| Compound | Space group | System | Method | Result | measured |
|---|---|---|---|---|---|
| trigonal Rh3ZnGa2 | P-3m1 | - | r²SCAN | net magnetic moment μ 0.00 μB per atom | - |
| hexagonal KYO2 | P63/mmc | carriers: electrons | HSE06 with spin-orbit coupling where it matters | average electron effective mass 0.61 m_e | - |
| tetragonal lithium tetrafluoronickelate(II) | I4/mmm | compare: mixture | GGA-PBE | DFT-PBE atomic volume 10.20 Å³/atom; formation energy ΔEf at the Perdew–Burke–Ernzerhof level -2.391 eV/atom; PBE maximum on-site magnetic moment 1.57 μB | - |
| Li2BaPt | Pmmn | - | r²SCAN | planar-surface αs 43 %; plasmonic quality factor −ε1/ε2 at 633 nm 1.15; optical reflectivity at a wavelength of 633 nm 65 %; T_vis (daylight, 10 nm thick film) 58 %; variation of reflectance R with polarisation at 633 nm 30 points; ratio of the second-largest to the largest principal plasma energy 0.96 | - |
| monoclinic KSb5S8 | Pc | - | r²SCAN+rVV10 | lowest optical phonon frequency 24 cm-1; highest zone-centre phonon wavenumber with the longitudinal-optical (LO) correction 358 cm-1 | - |
| skutterudite Sn3Ir2Te3 | - | - | HSE | theoretical bandgap 1.14 eV | - |
| tetragonal KCu2S2 | I4/mmm | - | r²SCAN | current spin polarization P (majority minus minority) 0.0 % | - |
| orthorhombic Ba2Au3Ge5 | Ibam | - | PBEsol, Reuss's bound at 300 K | Reuss lower bound on the bulk modulus at room temperature from GGA-PBEsol 68.4 GPa | - |
| LiMg2TcN4 | Pmn21 | - | HSE | theoretical smallest valence-to-conduction band separation at the same k-point 3.27 eV | - |
| orthorhombic Zr2WO6F2 | Cmm2 | - | r²SCAN+rVV10 | formation enthalpy -3.29 eV/atom | - |
| rhombohedral In2TeSe2 | R3m | - | r²SCAN+rVV10 | formation enthalpy -0.54 eV/atom | - |
| BeSO4 | I-4 | - | r²SCAN+rVV10 | mean atomic volume 11.3 Å³/atom | volume = 11.59 Å³/atom (diffraction) |